Measurements on NiF2 (P42/mnm) find an ordered moment of 2 μB (rutile, for Ni). rutile NiF2 [P42/mnm] was studied in mBJ, where its max. atomic spin moment ms equals 1.858 Bohr magnetons.
Sc2Ni2N3Cl3 [P-6m2] was studied in DFT-r2SCAN (remark: doubtful), where its density of states within about 0.2 eV of the Fermi energy equals 0.216 states/eV per atom and its DOS spin polarization near EF equals -10.57 %.
WMo2ReS8 [#156] was studied in DFT (LDA) (remark: doubtful: it includes the strain energy of another functional's geometry), where its E_form equals -1.00 eV/atom.
Within DFT (LDA), BaSrTi2O6 [P4/mmm] (+3% biaxial strain in the (001) plane) (remark: doubtful) is found to have a hole eff. mass (directional harmonic avg.) of 1.168 mₑ.
Lu2Se3 (lutetium(III) selenide) [#167] was studied in DFT-PBEsol, where its computed smallest direct gap equals 2.055 eV.
Tl3AsSe3 (thallium arsenic selenide) [#160] was studied in DFT-r2SCAN, where its electron band mass equals 0.35 mₑ.
Within PET-OMat-S (machine-learned potential), Ga5N4As [R3m] is found to have a lowest Γ-point phonon frequency excluding acoustic modes (imaginary reported as negative) of 57.76 1/cm.
Fe6Zn2BN [#123] was studied in MACE-MPA-0 (machine-learned potential) (remark: without LO-TO splitting), where its top zone-centre optical mode equals 702 1/cm.
Within DFT-PBEsol, ordered Hf0.25Zr0.75Se2 [#12] (shear strain of +3.6% between the [100] and [010] directions) is found to have a density of states within about 0.4 eV of the Fermi energy of 0.341 states/eV per atom, an E_strain of 6.733 meV/atom and a tangential stress of 2.755 GPa.
ZrSSe [#156] (fixed SnSSe cell) was studied in PBE+D3(BJ), where its elastic modulus C33 equals 35.49 GPa and its elastic modulus C44 equals 11.31 GPa.
SrCaTi2O6 [P4mm] (+2.4% biaxial strain in the (001) plane) was studied in MACE-MPA-0 (machine-learned potential), where its E_strain equals 11.75 meV/atom and its average in-plane stress (σxx + σyy)/2 (tensile > 0) equals 6.476 GPa.
Within SevenNet-0 (machine-learned potential), In2AlGaS6 [#187] is found to have an E_form of -0.62 eV/atom.
BaFeC2O6 [#167] was studied in PBE+U, where its magnetic moment per atom equals 0.40 μB/atom.
Ga2PN [#115] (pressurized to 8 GPa) was studied in r2SCAN+rVV10, where its cell volume per atom equals 14.5 Å³ per atom.
Au3SnSb [P2/m] was studied in DFT-PBE, where its computed band gap equals 0.00 eV.
Within GLLB-SC, WCl6 (tungsten hexachloride) [#229] (ε_biax = +0.5% in the (001) plane) is found to have a computed band gap of 3.25 eV.
Experiment gives GaAlO3 (alloy, R-3c) a band gap of 6.45 eV (film, XPS energy-loss onset). GaAlO3 [#140] was studied in HSEsol, where its computed band gap equals 1.90 eV.
Within revTPSS, SnPb7 [#25] is found to have a density of states within about 0.2 eV of the Fermi energy of 0.285 states/eV per atom.
In the lab, FePt (P4/mmm) shows a net moment of 1.7 μB/atom. L10 FePt [P4/mmm] was studied in DFT-PBE, where its magnetic moment per atom equals 1.61 μB/atom.
Within DFT-PBE, Au2In [#38] ((001)-plane biaxial strain: +3%, cell clamped out of plane) is found to have a density of states within about 0.2 eV of the Fermi energy of 0.297 states/eV per atom and an average in-plane stress (σxx + σyy)/2 (tensile > 0) of 5.065 GPa.
SnGeS4 [P-3m1] was studied in DFT (LDA), where its E_form equals -0.41 eV/atom.
YTaO4 [P21] was studied in mBJ, where its electron band mass equals 1.72 mₑ.
Within DFT-PBE, Li2PdH4 [#139] ((001)-plane biaxial strain: +3%, cell clamped out of plane) (remark: without LO-TO splitting) is found to have a top zone-centre optical mode of 1864 1/cm.
La4InSnGe4 [P4/m] was studied in SevenNet-0 (machine-learned potential), where its cell volume per atom equals 26.7 Å³ per atom.
Measurements on Zr (P6/mmm) find a shear modulus of 45.1 GPa (ultrasonic interferometry at 6.9-10.9 GPa) and a Young's modulus of 118.3 GPa (ultrasonic velocities). Within DFT-PBEsol, ω-Zr [P6/mmm] is found to have a density of states within about 0.2 eV of the Fermi energy of 0.973 states/eV per atom, a mean Fermi speed of 3.403 10⁵ m/s, a Hill shear modulus of 42.69 GPa, an isotropic Young's modulus in the Voigt–Reuss–Hill (VRH) scheme of 112.3 GPa, an elastic modulus C11 of 170.9 GPa and an elastic modulus C12 of 80.29 GPa.
Within SevenNet-0 (machine-learned potential), ScGaAl2O6 [#146] is found to have an E_form of -2.85 eV/atom.
In2B2N3P [#8] was studied in MACE-MPA-0 (machine-learned potential) (remark: doubtful: it relaxed to a cell whose proportions differ from the given one's by over 8%), where its E_form equals 0.00 eV/atom.
Within DFT-r2SCAN, SrLaCuO4 [#107] ((001)-plane biaxial strain: +3%, cell clamped out of plane) (remark: doubtful) is found to have an E_strain of 20.32 meV/atom.
Measurements on HfO2 (monoclinic, P21/c) find a highest zone-centre phonon of 774 cm⁻¹ (highest Raman-active mode, Raman spectroscopy). t-hafnium dioxide was studied in DFT-PBEsol (remark: without LO-TO splitting), where its top zone-centre optical mode equals 674 1/cm.
Within DFT (LDA), VHI [#194] is found to have a magnetic moment per atom of 1.00 μB/atom.
RbScTiO4 [#107] was studied in MACE-MPA-0 (machine-learned potential) (remark: without LO-TO splitting), where its top zone-centre optical mode equals 886 1/cm.
GeHf3O8 [#5] (shear strain of +2.25% between the [001] and [010] directions) was studied in DFT-HSE06 (remark: doubtful: it includes the strain energy of another functional's geometry), where its E_strain equals 1.006 meV/atom.